DFT results

GLLB-SC predicts that ordered ZnSn0.5Ge0.5O3 (R3, #146) (biaxially strained by +0.75% in the (0001) plane) has a direction-averaged hole mass mh (harmonic mean) of 2.962 m₀. vdW-DF-cx gives ordered Mg0.5Hg0.5S (R3m, #160) (biaxially strained by -3% in the (0001) plane) a computed lowest direct band-gap energy E_dir of 0.873 eV. DFT-LDA gives trigonal elemental selenium (P3121, #152) (biaxially strained by +1% in the (0001) plane) (remark: doubtful: it relaxed to a cell whose proportions differ from the given one's by over 8%) a CBM effective mass of 0.07 m₀. Measurements on unstrained SiO2 (C2221) find a volume of 15.08 Å³/atom (diffraction). PET-OMat-S (machine-learned potential) predicts that orthorhombic tridymite (silicon(IV) oxide) (C2221, #20) (-1% axial strain in the [010] direction) has a cell volume per atom of 15.5 Å^3/atom. DFT (PBE) gives V3Hf2Ta3C8 (vanadium hafnium tantalum carbide) (Pm, #6) (biaxially strained by +1% in the (100) plane) a cell volume per atom of 11.0 Å^3/atom. DFT (PBEsol) gives intermetallic MnFePdCo (P4mm, #99) a mass per unit volume of 9.091 g/cm^3, an average nearest-neighbour interatomic distance of 2.491 Å, a lattice parameter a of 2.825 Å, a unit-cell parameter c of 6.322 Å and a Co-site bond length averaged over the 12 nearest neighbours of 2.576 Å. DFT (PBEsol) predicts that NaBaTiNbO6 (F-43m, #216) has a cell volume per atom of 12.4 Å^3/atom. PET-MAD-S 1.6 (machine-learned potential) predicts that ordered Hf0.25Zr0.5Ti0.25Si (Pmm2, #25) has a cell volume per atom of 17.3 Å^3/atom.